Calculated properties

PBE+D3(BJ) predicts that Cd1 Ge1 S2 (I4/mcm, no. 140) (+1.5% axial strain in the [001] direction) has a DOS at the Fermi level of 0.368 states/eV per atom, an E_strained − E_unstrained of 1.778 meV per atom and a σ (uniaxial, tension positive) of 1.516 GPa. GGA-PBE gives ordered Mg0.5Zn0.5O (C2/m, no. 12) a lattice parameter a of 10.08 Å, a lattice parameter b of 3.039 Å, a c of 5.251 Å, a volumetric mass density of 5.105 g/cc, an average distance from each atom to its closest neighbor of 2.134 Å and an angle β between the conventional lattice vectors a and c of 100.1 °. GGA-PBEsol predicts that BaCaF4 (R-3m) has an average electron effective mass of 0.50 m_e. GGA-PBE predicts that ordered Hg0.25Mg0.75S (P3m1, no. 156) has a bulk elastic modulus of 54 GPa. PET-MAD-S 1.6 (machine-learned potential) predicts that Au1 Sc1 Se2 (P3m1, no. 156) has a VRH shear modulus G of 11.22 GPa, an aggregate Young's modulus Y (VRH) of 29.86 GPa, a c11 of 79.65 GPa, a c12 of 56.61 GPa, a c13 of 9.76 GPa and a c33 of 24.36 GPa. GGA-PBEsol gives defect chalcopyrite CdIn2Te4 (I-4, no. 82) a hole effective mass (harmonic mean over directions) of 0.166 m_e. TPSS gives YScInN3 (P3m1) an average electron effective mass of 0.46 m_e. GGA-PBE gives Bi1 Na6 Sb1 (P-6m2, no. 187) (-0.5% axial strain in the [1-100] direction) an E_strained − E_unstrained of 0.072 meV per atom and a σ (uniaxial, tension positive) of -0.156 GPa. PET-OMAD-S (machine-learned potential) gives Al4PAs2Sb (Cm) a volume per atom of 23.6 Å³ per atom. Experimentally, LaP (Fm-3m) has a volume of 27.34 Å³/atom (diffraction). GGA-PBEsol predicts that rock-salt LaP has a volume per atom of 26.7 Å³ per atom. GGA-PBEsol predicts that Ga3AlN3P (P3m1) has a lattice parameter a of 3.317 Å, a c of 11.08 Å, a volumetric mass density of 4.862 g/cc, an average distance from each atom to its closest neighbor of 1.978 Å, a shortest N–neighbor distance in the first coordination shell of 1.887 Å and a longest N bond length in the first coordination shell of 2.009 Å. In the lab, CaSO4 (Cmcm) shows a formation enthalpy of -1434 kJ/mol (high-temperature oxide melt solution calorimetry). PW91 gives CaSO4 (Pmn21) (remark: doubtful: it includes the strain energy of another functional's geometry) a ΔEf of -2.26 eV/atom. r²SCAN gives Si2GeO6 (C2) (+1% uniaxial strain along [010], other dimensions held) a calculated minimum direct band gap of 5.489 eV. GGA-PBE gives Nb1 O8 Si2 Y1 (I-4m2, no. 119) a bulk elastic modulus of 191 GPa. When Mn1 P1 Se3 (R-3) is measured, the optical gap is 2.27 eV (at an unstated temperature, by optical absorption). rev-vdW-DF2 gives Mn1 P1 Se3 (R-3, no. 148) a calculated band gap of 0.71 eV. MACE-MPA-0 (machine-learned potential) predicts that Al1 Ga1 Sr1 Te4 (I222, no. 23) has a bulk elastic modulus of 24 GPa. HSEsol gives Ba2ZrHfO6 (P4/mmm) a calculated band gap of 4.70 eV. When unstrained GeTe (R3m) is measured, the highest zone-centre phonon is 123 cm⁻¹ (Raman). GGA-PBEsol gives rhombohedral GeTe (-2.4% (10-10) biaxial strain) (remark: without LO-TO splitting) a highest Γ-point phonon frequency of 131 cm-1. DFT-LDA predicts that Nb1 O3 Sr1 (P4/mbm, no. 127) (+1.6% axial strain in the [001] direction) has a D(E) averaged from about 0.2 eV below to about 0.2 eV above EF of 0.252 states/eV per atom, an E_strained − E_unstrained of 2.770 meV per atom and a σ (uniaxial, tension positive) of 4.405 GPa. GGA-PBEsol predicts that L12 PdAu3 (Pm-3m) (-3% uniaxial strain along [001]) has a volumetric mass density of 17.76 g/cc, an average distance from each atom to its closest neighbor of 2.826 Å, a shortest Pd–neighbor distance in the first coordination shell of 2.826 Å, a longest Pd bond length in the first coordination shell of 2.889 Å and an average transverse strain of 1.418 %. GGA-PBE predicts that Hf1 O4 Si1 (Cmmm, no. 65) (pressurized to 6 GPa) has a hole effective mass (harmonic mean over directions) of 1.705 m_e. GGA-PBEsol predicts that ordered Sc0.5Al0.5N (P3m1, no. 156) (pressurized to 5 GPa) has a calculated minimum direct band gap of 3.326 eV. GGA-PBEsol predicts that Ge1 Si2 (I-4m2, no. 119) (+2% axial strain in the [001] direction) has a hole effective mass (harmonic mean over directions) of 0.163 m_e, an E_strained − E_unstrained of 2.913 meV per atom and a σ (uniaxial, tension positive) of 2.280 GPa. r²SCAN predicts that ordered Hf0.25Zr0.25Ti0.5Si0.5Ge0.5 (Pm, no. 6) has a lattice parameter a of 6.812 Å, a lattice parameter b of 3.758 Å, a c of 10.39 Å, a volumetric mass density of 7.082 g/cc, an average distance from each atom to its closest neighbor of 2.576 Å and an angle β between the conventional lattice vectors a and c of 90.25 °. DFT-LDA gives TaNbS4 (P-6m2) (+1.6% biaxial strain in the (0001) plane) a D(E) averaged from about 0.2 eV below to about 0.2 eV above EF of 0.906 states/eV per atom. GFN1-xTB (tight binding) predicts that Al2 Ga2 N1 P3 (Cm, no. 8) has a VRH shear modulus G of 39.57 GPa, an aggregate Young's modulus Y (VRH) of 100.7 GPa, a largest normal-mode wavenumber at the simulation cell's Brillouin-zone center of 439.8 cm-1, an E − E(C2 ordering) of 4.170 meV per atom, a Poisson's ratio (Hill) of 0.272 and a Vickers hardness (empirical model) of 5.976 GPa. MACE-MPA-0 (machine-learned potential) predicts that BaSrHf2O6 (Cmmm) (+0.75% uniaxial strain along [100]) has an E_strained − E_unstrained of 0.577 meV per atom and a σ (uniaxial, tension positive) of 1.670 GPa. PET-OMat-S (machine-learned potential) gives Fe1 Ni1 Pd1 Pt1 (Cmmm, no. 65) (+0.75% (001) biaxial strain) an E_strained − E_unstrained of 1.541 meV per atom and a direction-averaged in-plane stress σip (positive for tension) of 2.412 GPa. DFT-LDA predicts that Cd3 S1 Se2 (P-3m1, no. 164) has a lowest q = 0 optical phonon frequency ν_opt (minus sign if imaginary) of 48.33 cm-1. HSE06@PBE predicts that ordered CdS0.5Se0.5 (P-4m2, no. 115) (-1% axial strain in the [100] direction) has a calculated minimum direct band gap of 1.471 eV. GGA-PBEsol predicts that Co2 Ni2 Pd1 (R-3m, no. 166) (in the unit cell of Co2Ni2Cu) has an average distance from each atom to its closest neighbor of 2.401 Å and an average distance from the Pd site to its 12 nearest neighbors of 2.519 Å. GGA-PBEsol gives N7 Ta3 Zr4 (C2/m, no. 12) a ΔEf of -1.59 eV/atom.